Formula  Space group  Case  Method  Remark  Result  experiment
Ge5 Sn2 Te7  R-3m  -  HSE06  -  calculated band gap 0.3 eV  -
Na3Ag3As2  R-3m  -  PBEsol  -  atomic volume 23 Å3/atom  -
mercury cadmium telluride Hg5Cd2Te7  R-3m  -  PET-OMat-S (machine-learned potential)  without LO-TO splitting  highest-frequency Γ mode without LO–TO splitting 103 cm-1  -
C7H8N4S  P21  at 2 GPa  PET-MAD-S 1.6+D3(BJ) (machine-learned potential)  -  atomic volume 9 Å3/atom  C7H8N4S (P21) at ambient pressure: volume 10.49 Å³/atom (296 K, diffraction)